Zr₃Ti₃In₂C₂ [#115] (+0.75% (001) biaxial strain) was studied in PBEsol, where its density of states within about 0.2 eV of the Fermi level equals 0.654 states/eV per atom, its energy relative to the unstrained cell equals 1.853 meV/atom and its mean in-plane stress, positive in tension equals 2.372 GPa. Within SCAN, GaPb3 [P63/mmc] (+1% biaxial strain in the (0001) plane) is found to have a density of states within about 0.2 eV of the Fermi level of 0.542 states/eV per atom and a mean in-plane stress, positive in tension of 0.918 GPa. YAP (yttrium monoaluminate) was studied in PBEsol, where its volume equals 10.2 Å³ per atom. As measured, YAlO3 (P63/mmc) has a volume of 12.34 Å³/atom (diffraction). ZnMn₂S₄ [#227] was studied in PBE, where its density of states within about 0.4 eV of the Fermi level equals 0.567 states/eV per atom, its spin polarisation near the Fermi level equals -72.52 % and its largest spin moment on one atom equals 2.001 μB. Within optB88-vdW, platinum(IV) sulfide [#164] is found to have a bulk modulus of 54 GPa. CdCuO₂ [#123] (lattice fixed to that of CaCuO₂) was studied in LDA, where its density of states within about 0.2 eV of the Fermi level equals 0.181 states/eV per atom and its mean Fermi velocity equals 6.422 10⁵ m/s. CsKSn₂Cl₆ [#123] was studied in SevenNet-l3i5 (machine-learned potential), where its bulk modulus equals 22 GPa. Within RPBE, Ta₅NbN₃ [#8] (remark: doubtful: it includes the strain energy of another functional's geometry) is found to have an energy of formation of -0.81 eV per atom. SnGa4Se7 [Pc] (+1% uniaxial strain along [001]) was studied in r2SCAN, where its theoretical smallest direct gap equals 2.155 eV. In experiments on unstrained SnGa4Se7 (monoclinic, Pc), the band gap is 2.55 eV (single crystal). Within PBE, ZrC [P63mc] is found to have a density of 5.228 g/cm³, a mean distance to the nearest neighbour of 2.193 Å, a lattice constant a of 3.647 Å, a lattice constant c of 17.08 Å and a mean distance from the Zr site to its 4 nearest neighbours of 2.202 Å. As measured, ZrC (fcc, Fm-3m) has a density of 6.7 g/cm³. ilmenite-type zinc tin trioxide [#148] was studied in MACE-MPA-0 (machine-learned potential), where its energy relative to the R32 structure equals -7.21 meV/atom. Na₂CdSnSe₄ [#12] (-1.5% (010) biaxial strain) was studied in PBEsol, where its lattice constant a equals 13.84 Å, its lattice constant b equals 4.008 Å, its lattice constant c equals 6.807 Å, its density equals 5.296 g/cm³, its mean distance to the nearest neighbour equals 2.759 Å and its shortest distance from Se to its first shell of neighbours equals 2.651 Å. AlGe2TaO6 [Fm-3m] (at 5 GPa) was studied in PET-OMat-S (machine-learned potential), where its volume equals 11.3 Å³ per atom. Within PBE, InAlAsN [Pmm2] is found to have a lowest optical phonon at the zone centre (negative if imaginary) of 108.9 cm⁻¹. ordered Al₀.₅In₀.₅N [#166] was studied in PBEsol (remark: without LO-TO splitting), where its top optical phonon equals 607 cm⁻¹. Within rigid-ion Morse (force field), anatase-type stannic oxide (under uniaxial strain of +3% in the [001] direction) is found to have an energy relative to the unstrained cell of 5.481 meV/atom and a uniaxial stress, positive in tension of 4.350 GPa. Within PET-OMAD-S (machine-learned potential), a 2D form of WReO₆ (ε_biax = +1% in plane) is found to have an energy relative to the unstrained cell of 3.626 meV/atom and a mean in-plane stress, positive in tension of 3.280 N/m. PtSi₂C₂Sn [#156] was studied in PBEsol, where its volume equals 13.5 Å³ per atom. A sheet of AlBAs2 (on the lattice of AlBP2) was studied in r2SCAN, where its ionization potential equals 5.07 eV. quartz (silicon dioxide) [#154] was studied in PBE, where its theoretical smallest direct gap equals 6.001 eV. Measurements on SiO2 (P42/mnm) find an optical gap of 8.75 eV (single crystal, 290 K, optical absorption threshold). TaTeF2 [P4/mmm] was studied in WC, where its lowest optical phonon at the zone centre (negative if imaginary) equals 59.62 cm⁻¹. LuScO3 [P3m1] was studied in PBEsol, where its elastic constant C33 equals 202.4 GPa, its elastic constant C44 equals 93.74 GPa, its Poisson's ratio (Hill average) equals 0.393, its longitudinal speed of sound in a polycrystal equals 5.392 km/s, its transverse speed of sound in a polycrystal equals 2.268 km/s and its elastic Debye temperature equals 337.8 K. zirconium monosilicide [#63] was studied in PBE, where its density of states within about 0.4 eV of the Fermi level equals 0.425 states/eV per atom. Ti₂VMoN₂ [#44] (under uniaxial strain of +2% in the [010] direction) was studied in r2SCAN, where its longest distance from Ti to its first shell of neighbours equals 2.169 Å and its mean transverse strain equals -0.565 %.